DFT results

compound & space group & system & functional & remark & result & measured \\
\hline
rhombohedral In$_{5}$Ga$_{3}$As$_{5}$Sb$_{3}$ & R3m & - & vdW-DF3-opt2 & - & atomic volume 29.2 Å³ per atom & - \\
trigonal ScSiSe$_{3}$ & P$\bar{3}$1m & on the lattice of ScSiTe3 & PET-OMAD-S+D3(BJ) (machine-learned potential) & - & VRH shear modulus G 12.67 GPa; Hill-averaged Young's modulus 25.46 GPa; C$_{11}$ 67.61 GPa; C$_{12}$ 2.96 GPa; C$_{13}$ -11.89 GPa; C$_{33}$ 14.67 GPa & - \\
In2Si2O7 & C2/m & +1.6% uniaxial strain along [001] & HSE & - & atomic volume 12.1 Å³ per atom & unstrained In2Si2O7 (C2/m): volume = 11.89 Å³/atom (300 K, diffraction) \\
trigonal W$_{2}$Nb$_{2}$CN & P3m1 & - & MACE-MPA-0 (machine-learned potential) & without LO-TO splitting & ω$_{max}$(Γ) 586 cm⁻¹ & - \\